Computed values

With r²SCAN, we obtain for Tb₅Pd₂Bi in I4/mcm a formation energy per atom of -0.78 eV per atom.

With r²SCAN, we obtain for Co4Al5Si in C2/m a formation energy per atom of -0.38 eV per atom.

Calculations on Sn16O31 in Fmm2 (no spin) with r²SCAN yield a mass per unit volume of 6.85 g/cc and a cohesive energy per atom of 4.80 eV per atom.

With r²SCAN+rVV10, we obtain for Mg4Se3S in Pmm2 a formation energy per atom of -1.49 eV per atom.

Calculations on Sr5Sn2Bi in I4/mcm with r²SCAN+rVV10 yield a formation energy per atom of -0.89 eV per atom.

Calculations on S in an interstitial position (Sᵢ) in NiPt₃Si₄ in P2₁/m with r²SCAN (remark: with the framework broken) yield an interstitial sulfur binding energy of -2.67 eV.

Calculations on In24Al7BN32 in P1 with r²SCANh yield a formation energy per atom of -0.37 eV per atom.

Calculations on CaAg₈Mg₁₅Ga₈Te₃₂(101) surface in I4̄ with r²SCAN yield a γ_surf of 0.39 J m-2.

With HSE, we obtain for NaInO₂ in R3̄m a calculated E_g (direct) of 3.74 eV and a calculated band gap with SOC of 3.65 eV. Experimentally, it has a band gap of 3.9 eV (powder) and a band gap of 3.9 eV (rhombohedral delafossite, powder, diffuse reflectance spectroscopy).

With HSE, we obtain for Sc₂CO in R3̄m a calculated E_g (direct) of 1.00 eV.

With r²SCAN, we obtain for YPdGe in Imm2 an incompressibility of 108 GPa.

Calculations on the (11-24) surface of ε-InSe in P-6m2 with r²SCAN+rVV10 yield a γ_surf of 0.71 J m-2.

With r²SCAN+rVV10, we obtain for BiSc₈S₄(110) surface in I4/m a γ_surf of 0.89 J m-2.

With r²SCAN+rVV10, we obtain for Nd₅GeS₄ in I4/m an incompressibility of 87 GPa.

Calculations on Sc₁₆RhAl₄₇ in I4/mmm with r²SCAN yield a mass per unit volume of 3.19 g/cc, an E_hull (compound itself excluded from the hull) of 11 meV per atom, a cohesive energy per atom of 4.23 eV per atom and a density of states at the Fermi energy of 0.30 per eV per atom.

With r²SCANh, we obtain for La₇Ag₈ScO₁₆ in P1̄ an average volume per atom of 18.6 Å³/atom.